Simulation summary

orthorhombic Fe₅CoPt₄ in Cmmm | EAM (force field) (remark: without LO-TO splitting) | highest zone-center phonon frequency 255 cm-1
Zr3Bi2Sb in Cmcm, -3% uniaxial strain along [010] | HSE06 | calculated band gap 0.00 eV
ThCr2Si2-type BaPd₂As₂, at 3 GPa | LAK | calculated band gap 0.00 eV; vs experiment: BaPd2As2 (I4/mmm) at ambient pressure: band gap = 0 eV (a metal, no gap)
tetragonal K₃NbO₄ in I4̄2m | GGA-PBEsol | elastic constant C33 43.93 GPa | elastic constant C44 14.58 GPa | Poisson's ratio (Hill average) 0.357 | longitudinal speed of sound in a polycrystal 4.313 km/s | transverse speed of sound in a polycrystal 2.036 km/s | elastic Debye temperature 245.8 K
monoclinic C₇H₄I₂Se in P2₁/m | r²SCAN+D3(BJ)-ATM (remark: without LO-TO splitting) | highest zone-center phonon frequency 3170 cm-1
rhombohedral LiIr₂AgO₆ in R3 | MACE-MPA-0 (machine-learned potential) | volume 11.0 Å³/atom
hexagonal Ni₅Si in P6̄2m | GGA-PBEsol | volume 10.3 Å³/atom
chalcopyrite CuAlTe₂, (001) in-plane biaxial strain of +1.5% | B3LYP | calculated band gap 2.43 eV; vs experiment: unstrained CuAlTe2 (I-42d): band gap = 2.06 eV
monoclinic MgZn₃Se₄ in C2/m | PET-MAD-S 1.6 (machine-learned potential) (remark: without LO-TO splitting) | highest zone-center phonon frequency 266 cm-1
C14 Laves phase TiCr₂, (0001) in-plane biaxial strain of -3% | GGA-PBEsol | density of states within about 0.4 eV of the Fermi level 0.804 states/eV per atom | energy relative to the unstrained cell 24.95 meV/atom | mean in-plane stress, positive in tension -9.810 GPa
foordite (SnNb₂O₆), -1.2% axial strain in the [100] direction | r²SCAN | longest distance from O to its first shell of neighbours 2.209 Å | mean transverse strain 0.298 %
hexagonal La2O2S in P-3m1 | MS2 | calculated band gap 3.28 eV
orthorhombic CuNbMo₁₄ in Cmmm, at 4 GPa | r²SCAN | calculated band gap 0.00 eV
beta-acetonitrile (C₂H₃N), +3% axial strain in the [010] direction | HSE06+D3 | calculated band gap 8.15 eV
orthorhombic CaLu₃Se₄ in Cmmm | optB88-vdW | volume 23.0 Å³/atom
orthorhombic VTiSi₄ in F222 | GGA-PBEsol | density of states within about 0.2 eV of the Fermi level 0.333 states/eV per atom